Computed values

formula; space group; system; theory; remark; result; experiment
CaCeV2O8; I-4m2; (310) surface; r²SCAN; may be polar; surface energy 0.69 J/m2; -
In2S3; I4_1/amd; -; HSE06; -; volume 24.0 Å³/atom; volume 23.49 Å³/atom (293 K, diffraction)
Ga2CuRh; Cmme; (100) surface plane; r2SCAN+rVV10; -; work function 4.59 eV; -
Zr6O11; Pmm2; -; DD-r2SCANH with spin-orbit coupling; -; excess of the least direct gap over the band gap by DD-r2SCANH 0.47 eV; -
Fe5Si; P-3m1; (01-12) surface plane, slab: large; RPBE; -; "adsorption energy of COOH by RPBE -1.03 eV; adsorption energy of HCOO by RPBE -1.34 eV; adsorption energy of COOH less that of HCOO by RPBE 0.31 eV"; -
Al4RhRu3Sc2; P4/mmm; -; r²SCAN; -; "shear modulus 85 GPa; Young's modulus 217 GPa"; -
Ag2GeS3; Pnnm; -; r2SCAN+rVV10; -; "density 4.92 g/cm³; energy above competing phases 26 meV/atom; cohesive energy 3.54 eV/atom"; Ag2GeS3 (orthorhombic, Cmc21): density 4.82 g/cm³ (experimental)
WS; P6_3/m; neutral vacant sulfur site (Vac_S), S-rich; r2SCAN+D4; -; formation energy 2.97 eV; -
Ti3Zn2O8; P6_3mc; (0001) surface plane; r²SCAN; may be polar; surface energy 0.89 J/m2; -
Os3ReTa3Lu; R-3m; -; r²SCAN; -; "shear modulus 135 GPa; Young's modulus 346 GPa"; -
Pd15Ir4Ti13N6; Pm-3m; -; GGA-PBEsol; -; "density 10.31 g/cm³; states at Fermi level 0.50 per eV per atom"; -
Cs3Sr2Ta3O10; P21/m; -; r2SCAN+rVV10; -; formation energy -2.92 eV/atom; -
NbZrLi3Te2O12; P1; -; r2SCANh; -; formation energy -2.15 eV/atom; -
Ta3ScN6; P1; -; r²SCAN; -; formation energy -1.37 eV/atom; -
GaTaPd2; Fm-3m; (221) surface plane; r²SCAN; -; surface energy 1.65 J/m2; -
Ag3SbSe4; I-42m; neutral Ag vacancy; r2SCAN+rVV10; -; change of the net moment by a vacancy 0.00 μB; -